Simulation summary

When a tin substitutional on palladium in B2 MnPd (1 in 16) is calculated with PET-OMat-S (machine-learned potential) (remark: not the ground state), the energy of substitution is 0.99 eV.
We ran r²SCAN on NiPS (space group Pca2$_1$, No. 29) and found that its lattice parameter a is 5.524 Å, its cell parameter along the b axis is 5.565 Å, its c-axis length is 5.502 Å, its calculated density is 4.780 g/cm3, its average nearest-neighbor distance is 2.190 Å and its minimum nearest-neighbour distance is 2.145 Å.
We ran DD-RSH-CAM on a neutral strontium vacancy (site 2 of 2) in Sr$_2$CaPbSe$_4$ (space group P2/m, No. 10) (32-atom cell) and found that its computed energy gap between occupied and unoccupied states is 0.000 eV.
When Lu$_2$O$_3$ (space group R$\bar{3}$c, No. 167) is calculated with HSE, the formation enthalpy is -3.65 eV per atom. In the lab, Lu2O3 (Ia-3) shows a formation enthalpy of -1878.2 kJ/mol (298.15 K).
We ran HSE on the (11$\bar{2}$0) In$_2$Al$_2$N$_3$P surface (space group P3m1, No. 156) (5.1 Å film) and found that its computed band gap is 1.52 eV.
We ran HISS on Zr$_3$RhNi$_2$Ga$_3$ (space group P$\bar{6}$2m, No. 189) and found that its computed band gap is 0.00 eV.
We ran HISS on MgNb2Ir2 (space group P4/mbm) and found that its electronic density of states near the Fermi level (within about 0.4 eV) is 0.385 states/eV per atom.
We ran SCAN+rVV10 on a niobium substitutional on silicon in Cr3Si-type Mo$_3$Si (25% Nb) and found that its electronic density of states near the Fermi level (within about 0.4 eV) is 0.520 states/eV per atom.
We ran r²SCAN on Y$_3$Lu$_3$Ru$_4$Ni$_2$ (space group I4/mmm, No. 139) and found that its calculated density is 9.726 g/cm3, its average nearest-neighbor distance is 2.873 Å, its lattice parameter a is 4.758 Å, its c-axis length is 19.81 Å, its average distance between Y and its 8 nearest neighbours is 2.896 Å and its average distance between Lu and its 8 nearest neighbours is 2.896 Å.
When a tin substitutional on gallium (next to 3 As and 1 P) in Ga$_8$PAs$_7$ (space group I$\bar{4}$2m, No. 121) (1 in 16) is calculated with GGA-PBEsol (remark: doubtful), the energy of substitution is 1.28 eV.
When AgIrAu$_{10}$ (space group P$\bar{1}$, No. 2) is calculated with r²SCAN, the electronic density of states near the Fermi level (within about 0.4 eV) is 0.355 states/eV per atom, the Hill shear modulus is 26.95 GPa, the isotropic Young's modulus in the Voigt–Reuss–Hill (VRH) scheme is 76.50 GPa, the highest Γ-point phonon frequency of the simulation cell is 162.3 1/cm, the energy relative to the composition-weighted average of IrAu$_5$ and AgAu$_5$ in their C2/m forms is 14.38 meV per atom and the ν (Hill average) is 0.419.
We ran LAK on Ba$_2$ZrTiO$_6$ (space group Fm$\bar{3}$m, No. 225) and found that its computed band gap is 2.86 eV. Experiment gives Ba2ZrTiO6 (alloy, Pm-3m) a band gap of 3.3 eV (diffuse reflectance).
We ran r²SCAN on the (010) surface of Sc2NiAs (space group Amm2) (3.7 Å film) and found that its surface formation energy is 1.59 J m⁻².
When a free-standing 2D crystal of Ag$_2$HfCl$_6$ is calculated with LDA, the E$_{vac}$ − E$_{VBM}$ is 7.02 eV.
We ran r2SCAN+rVV10 on a sheet of 14H-PbI2 (space group P3m1) (3 layers) and found that its average nearest-neighbor distance is 3.237 Å, its thickness excluding van der Waals radii is 17.95 Å and its mean interlayer distance is 7.089 Å.
We ran r2SCAN+rVV10 on the (101) surface of Ag2Al (space group P4/nmm) (11.1 Å film) and found that its vacuum work function is 4.27 eV.
We ran HSE on the (110) CoNiCu$_3$ surface (space group I4mm, No. 107) (3.5 Å film) and found that its computed band gap is 0.00 eV.
When Nb substituting for V in LaVO4 (space group P21/c) (1 in 4) is calculated with r²SCAN, the energy of substitution is -0.18 eV.
When the (110) surface of HfCoNiGa (space group F-43m) (8.5 Å film) is calculated with PET-OMat-S (machine-learned potential), the surface formation energy is 1.63 J m⁻².
We ran HSE on PtAg$_2$Hg$_2$Cu$_3$ (space group Pmmm, No. 47) and found that its electronic density of states near the Fermi level (within about 0.4 eV) is 0.245 states/eV per atom.
We ran HSE on a free-standing 2D crystal of GeI$_2$ (space group P6$_3$mc, No. 186) (1 layer) and found that its EA is 3.49 eV.
We ran HSE on the (001) surface of Ir6NiGa5 (space group Immm) (12.7 Å film) and found that its computed band gap is 0.00 eV.
We ran HSE on a neutral titanium vacancy in ZrTiPd (space group P4/mmm, No. 123) (54-atom cell) and found that its electronic density of states near the Fermi level (within about 0.4 eV) is 0.605 states/eV per atom.
We ran r2SCAN+SOC on VMoB$_2$ (space group Pmc2$_1$, No. 26) and found that its computed band gap is 0.00 eV.